With hybrid DFT (HSE06), we obtain for CoNa₂GeO₄ (Pmn2₁, no. 31) a theoretical band gap E_g of 3.20 eV. Calculations on NbCoSr₄O₈ (Cmmm, no. 65) with r2SCAN+U yield a shortest Co–O distance of 1.90 Å, a shortest Nb–O distance of 1.95 Å and a shortest Sr–O distance of 2.46 Å. With DFT (r2SCAN), we obtain for Ti₅Zr (P6̄2m, no. 189) an absorption cross section per unit volume of a small sphere in water from 400 to 700 nm of 12 μm²/μm³ and an absorption cross section per unit volume of a small sphere in water from 700 to 1350 nm of 3.6 μm²/μm³. With hybrid DFT (HSE06), we obtain for VK₂Se₂S (P1̄, no. 2) a theoretical band gap E_g of 2.00 eV. Calculations on Al₂Ga₂Zn₃ (P1̄, no. 2) with DFT (r2SCAN) yield a density of electronic states at ε_F of 0.32 per eV per atom. With DFT (r2SCAN), we obtain for Ga₄IrRhY₂ (Amm2, no. 38) a bulk elastic modulus of 107 GPa. Calculations on Mo₄NbSc (F4̄3m, no. 216) with DFT (r2SCAN) yield a density of electronic states at ε_F of 0.45 per eV per atom. Calculations on NiNdSb₂ (P4/nmm, no. 129) with DFT (r2SCAN) yield a Re ε_r at 633 nm wavelength of -0.58 and an imaginary part of the dielectric constant at a wavelength of 633 nm of 10. Calculations on C₁₂H₁₂N₂O₅ (P1̄, no. 2) with r2SCAN+rVV10 yield an electron effective mass for density of states calculations of 5.7 m_0, an effective density of states at the conduction band edge at 300 K of 3.4e+20 per cm³, a gap to the next-higher conduction band of 0.04 eV, a hole effective mass of 11 m_0, a m_h* (DOS) of 9.3 m_0 and an effective valence band density of states (300 K) of 7.1e+20 per cm³. Calculations on MoCsHP₂O₉ (P2₁/c, no. 14) with r2SCAN shifted to the HSE06 gap yield a principal refractive index at 589 nm (22° from a) of 1.65, an index of refraction at 589 nm for light polarized 32° from the c-axis of 1.71 and a b-axis refractive index at 589 nm of 1.76. With r2SCAN+rVV10, we obtain for Ba₄GeAs₄ (P4̄3n, no. 218) a CBM effective mass of 2.30 m_0. Calculations on the 119Sn Mössbauer spectrum of SnInTa₄C₂ (P6̄m2, no. 187) with DFT (r2SCAN) yield a Sn isomer shift δ (vs. CaSnO₃ or SnO₂) of 1.87 mm/s, a tin quadrupole splitting Δ of 1.83 mm/s, a V_zz at the Sn nucleus of -22.0 ×10²¹ V/m² and an asymmetry parameter η of the Sn EFG tensor of 0.00. Calculations on AlAuCu (C2/m, no. 12) with DFT (r2SCAN) yield an average Bader volume of Cu of 12.7 Å³, an average Bader volume of Au of 26.8 Å³ and an average Bader volume of Al of 7.3 Å³. Calculations on CoFe₃ (P2/m, no. 10) with DFT (r2SCAN) yield a maximum ρλ over the transport axes of 12.6 ×10⁻¹⁶ Ω m² and a spin polarization P of the electric current of 70 %. With hybrid DFT (HSE06), we obtain for magnesium niobate (MgNb₂O₆) (P2₁/c, no. 14) a theoretical min. direct gap of 4.50 eV and a theoretical band gap with SOC of 4.49 eV. Experimentally, MgNb2O6 (Pbcn) has an optical gap of 4.2 eV (single crystal, 15 K, optical absorption edge). With DFT (r2SCAN), we obtain for monoclinic bismuth titanate an effective mass of electrons along the crystallographic c axis of 0.93 m_0 and a conduction-band effective mass along b of 1.1 m_0. Calculations on Al₂TlRbBr₈ (R3̄, no. 148) with r2SCAN+rVV10 yield a number of electrons in occupied 4p states per Br atom of 5.4 and a bromine 4p band centre (filled states only, valence band top at zero) of -1.47 eV. Calculations on Sr₃GeO (Pnma, no. 62) with r2SCAN+rVV10 yield a formation energy from the elements of -1.64 eV/atom. With r2SCAN+rVV10, we obtain for InGaSe3 (P21/m) a hole effective mass along b of 0.27 m_0, a hole effective mass at 5° from [101̄] of 4.9 m_0 and a hole effective mass at 27° from [101] of 12 m_0. Calculations on AuPtBa₂As₂ (P6̄m2, no. 187) with r2SCAN+rVV10 yield a number of electrons in occupied 5p states per Ba atom of 6.0, an occupied Ba 5p band center relative to the Fermi level of -13.23 eV, a number of electrons in occupied 5d states per Pt atom of 9.2, an occupied Pt 5d band center relative to the Fermi level of -2.70 eV, a number of electrons in occupied 5d states per Au atom of 9.7 and an occupied Au 5d band center relative to the Fermi level of -4.68 eV. Calculations on ZnAg₅Pd₆ (Cmmm, no. 65) with DFT (r2SCAN) yield a CIELAB lightness L* of 80, a CIE 1976 a* coordinate of 0.00, a yellowness (b*) of 5 and a CIELAB chroma C* of 5. Calculations on La2Zn3Sn3 (Pmmm) with DFT (r2SCAN) yield an elastic modulus c11 of 99.1 GPa, an elastic modulus c12 of 36.4 GPa, an elastic modulus c13 of 53.2 GPa, an elastic modulus c22 of 92.2 GPa, an elastic modulus c23 of 31.4 GPa and an elastic modulus c33 of 74.0 GPa. Calculations on C₆H₆AgBF₄N₄ (Pc, no. 7) with r2SCAN+rVV10 yield a pressure derivative of the band gap of -210 meV/GPa, a theoretical bandgap volume deformation potential α_V of 3.16 eV, a theoretical a_V (lowest direct gap) of 3.13 eV and a bulk modulus (K) of 15.0 GPa. Calculations on La6RhIr2 (C2/c) with DFT (r2SCAN) yield a maximum ρλ over the transport axes of 37.6 ×10⁻¹⁶ Ω m². With DFT (r2SCAN), we obtain for In₅ZnHf₆ (Cmmm, no. 65) an ε″ (interband, 0.5 eV) of 39, an ε″ (interband, 0.75 eV) of 29, an ε″ (interband, 1 eV) of 18, an ε″ (interband, 1.25 eV) of 15, an ε″ (interband, 1.5 eV) of 17 and an ε″ (interband, 2 eV) of 16. Calculations on Li8ThSe6 (R-3) with DFT (r2SCAN) yield a V_zz at the Th nucleus of -2.00 ×10²¹ V/m², an asymmetry parameter η of the Th EFG tensor of 0.00, a magnitude of the Th quadrupole coupling constant of 150 MHz, a highest nuclear quadrupole resonance frequency of thorium of 45.0 MHz, a V_zz at the Se nucleus of -2.62 ×10²¹ V/m² and an asymmetry parameter η of the Se EFG tensor of 0.38. Calculations on Co₂DySi₂ (I4/mmm, no. 139) with DFT (r2SCAN) yield a position of the reflectivity dip of 490 nm and a R_min at the reflectivity dip of 38 %. With DFT (r2SCAN), we obtain for RhMoV₂ (P4/mmm, no. 123) a formation energy from the elements of -0.26 eV/atom. Calculations on Ta₂NdRbO₇ (P4/mmm, no. 123) with DFT (r2SCAN) yield a V_zz at the Rb nucleus of 1.99 ×10²¹ V/m², an asymmetry parameter η of the Rb EFG tensor of 0.00, a magnitude of the Rb quadrupole coupling constant of 6.41 MHz, a highest nuclear quadrupole resonance frequency of rubidium of 3.20 MHz, a V_zz at the Ta nucleus of -13.6 ×10²¹ V/m² and an asymmetry parameter η of the Ta EFG tensor of 0.00. Calculations on Cu₅GdBa₂S₆ (C2/m, no. 12) with DFT (r2SCAN) yield a V_zz at the Ba nucleus of -2.18 ×10²¹ V/m², an asymmetry parameter η of the Ba EFG tensor of 0.61, a magnitude of the Ba quadrupole coupling constant of 12.5 MHz, a highest nuclear quadrupole resonance frequency of barium of 6.60 MHz, a V_zz at the Gd nucleus of -2.80 ×10²¹ V/m² and an asymmetry parameter η of the Gd EFG tensor of 0.46. With r2SCAN+rVV10, we obtain for Cu₂AgCs₃Cl₈ (C2/m, no. 12) a spacing between the uppermost valence band and the next one of like spin of 0.00 eV. With DFT (r2SCAN), we obtain for VW4Mo2 (P-1) a mean Bader effective charge Q_B of V of 0.78 e, a mean Bader effective charge Q_B of W of -0.20 e and a mean Bader effective charge Q_B of Mo of 0.01 e.